r2SCAN predicts that Ti2Co3Ni2Al3 in P4mm (remark: doubtful) has a reflectance (589 nm) of 44.14 %, a n at 589 nm of 3.227, an extinction coefficient k at 589 nm of 2.289, a n at 193 nm of 1.669 and an extinction coefficient k at 193 nm of 2.247.

HSE06 gives InScB2N4 in P3m1 an average volume per atom of 10 Å3/atom.

rev-vdW-DF2 gives Ru4FeAl3 in P4/mmm a DOS near EF (about ±0.4 eV) of 0.662 states/eV per atom and a maximum spin magnetic moment on a single atom of 2.274 μB.

HSE06 predicts that chalcopyrite ZnGeP2 (-0.5% biaxial strain in the (110) plane) has a calculated band-gap energy of 1.9 eV. Measurements on unstrained ZnGeP2 (chalcopyrite, I-42d) find a band gap of 2.2 eV (298 K).

MACE-MPA-0 (machine-learned potential) predicts that ZrTi2MoZn2 in Cmmm (+3% uniaxial strain along [001]) has an average volume per atom of 17 Å3/atom.

HSE06 predicts that NaBaVF6 in P312 (+0.5% biaxial strain in the (0001) plane) has a lattice constant a of 5.667 Å, a lattice constant c of 5.386 Å, a mass density of 3.606 g cm⁻³, an average nearest-neighbor distance of 2.063 Å, a shortest F–X distance (X in the first shell) of 1.951 Å and a longest F–neighbour distance in the first coordination sphere of 1.951 Å.

PBEsol predicts that BaCu2GeS4 in I222 has an average volume per atom of 22 Å3/atom. In the lab, BaCu2GeS4 (P31) shows a volume of 21.65 Å³/atom (diffraction).

HSE06 gives Mg2PtPd3 in Cmmm a calculated band-gap energy of 0.0 eV.

r2SCAN gives TaAg3 in Pm-3m a DOS near EF (about ±0.2 eV) of 1.712 states/eV per atom and an average vF of 2.315 10⁵ m/s.

TASK gives Ag2CuAl4 in R3m (remark: doubtful) a DOS near EF (about ±0.2 eV) of 0.240 states/eV per atom.

HSE06 gives Ba3Sr3Zn2CdGa3 in Imm2 an average volume per atom of 33 Å3/atom.

PBEsol predicts that CoNiB in Aem2 (+1.5% biaxial strain in the (100) plane, other dimensions held) (remark: doubtful) has a magnetic moment of 0.2 μ_B/atom.

r2SCAN gives rhombohedral BiFeO3 in R3c (+3.6% shear strain between [0001] and [11-20]) (remark: doubtful) a hole effective mass (harmonic mean over directions) of 1.817 m₀.

r2SCAN predicts that Be2Hg3S4Se in Imm2 has a hole effective mass (harmonic mean over directions) of 0.257 m₀.

HSE06+D3 predicts that C2H6Hg in P21/c (remark: doubtful: two programs disagree under rVV10) has a lattice constant c of 7.827 Å.

PBEsol+U predicts that BaCrO4 in I41/a (-1.5% uniaxial strain along [100]) has a calculated band-gap energy of 2.7 eV. In the lab, unstrained BaCrO4 (Pnma) shows a band gap of 2.63 eV (powder, UV-visible diffuse reflectance).

PBEsol+DMFT predicts that TiV3Sn2Ge2 in P3m1 has a largest persistent d-electron local moment in the paramagnet of 0.534 μB, a maximum equal-time d-shell moment of 2.038 μB and a quasiparticle mass renormalisation of 1.461.

PBEsol predicts that MgCoCuZn in Pmmm (on the lattice of MgRhCuZn) has a DOS near EF (about ±0.2 eV) of 0.563 states/eV per atom, an average vF of 3.331 10⁵ m/s and a maximum spin magnetic moment on a single atom of 0.000 μB.

AM05 predicts that Cu2InGaO4 in P-6m2 has an effective mass of electrons of 0.46 m₀.

HSE06 gives Ge3Sn8C in P3m1 (+1.5% biaxial strain in the (0001) plane) a DOS near EF (about ±0.4 eV) of 0.097 states/eV per atom.

GW (G0W0 from PBE) gives cubic KZnF3 (-1.2% biaxial strain in the (110) plane) a calculated band-gap energy of 7.6 eV.

LDA (VWN) predicts that RbScTe2 in P63/mmc has a calculated minimum direct band gap of 1.223 eV.

HSE06 predicts that Na2ScBiSe2S2 in P2/m (+1.5% biaxial strain in the (001) plane, other dimensions held) has an average nearest-neighbor distance of 2.776 Å, a shortest Se–X distance (X in the first shell) of 2.764 Å and a longest Se–neighbour distance in the first coordination sphere of 3.011 Å.

G0W0+BSE gives In2PbZrO6 in R3 an Eb (lowest direct exciton) of 0.547 eV, an E_opt (first bright exciton) of 3.798 eV, a strong-absorption onset (α = 10 μm⁻¹) of 3.657 eV, a reflectance (589 nm) of 16.41 % and a n at 589 nm of 2.362.